Simulation summary

Crystal; Symmetry; Case; Theory; Remark; Average volume per atom [A^3/atom]; observed
Cd3 Li1 O4 Rb1; Cm, #8; -; MACE-MPA-0 (machine-learned potential); -; 16.4; -
Ru4CuAl5; P-6m2; -; r²SCAN+SOC; -; 13.8; -
C1 Hf1 N3 Nb3; P3m1, #156; -; PBEsol; -; 10.8; -
chalcopyrite CuInSe2; I-42d; -; PBEsol; -; 24.1; volume = 24.26 Å³/atom (diffraction)
Ag1 Mg1 Y4; P4/mmm, #123; -; r2SCAN; -; 28.5; -
alpha-SnS; -; -; MS1; doubtful: the cell may not be fully relaxed; 25.2; volume = 24.31 Å³/atom (diffraction)
O7 Sc2 Ti2; C2/m, #12; -; rigid-ion Morse (force field); -; 13.2; -
MnZn3Te4; P-42m; -; r2SCAN; -; 29.3; -
Ac1 Hg1 I1 O6; P312, #149; -3% biaxial strain parallel to (0001); PBEsol; -; 15.2; -
Hf1 K3 Te6 Zr2; Cm, #8; -; r2SCAN; -; 31.5; -
cubic Laves phase ZrCo₂; -; +1.6% [001] uniaxial strain; LDA; -; 12.8; unstrained ZrCo2 (Fd-3m): volume = 13.89 Å³/atom (diffraction)
Ni7Al; I4/mmm; +1.5% biaxial strain in the (100) plane; r2SCAN; -; 10.9; -
orthorhombic Cu₂GeSe₃; Imm2, #44; +0.5% biaxial strain parallel to (010); HSE12s; -; 22.1; unstrained Cu2GeSe3 (Cc): volume = 21.48 Å³/atom (293 K, diffraction)
ScTi7; P-6m2; -; LDA; -; 16.7; -
Cs2 Mg2 S4 Sr1; C2/m, #12; -1.6% biaxial strain parallel to (001); PBEsol+D3(BJ); -; 26.8; -
La6 O2 Pb3; I4/mmm, #139; -; MACE-MPA-0 (machine-learned potential); -; 29.9; -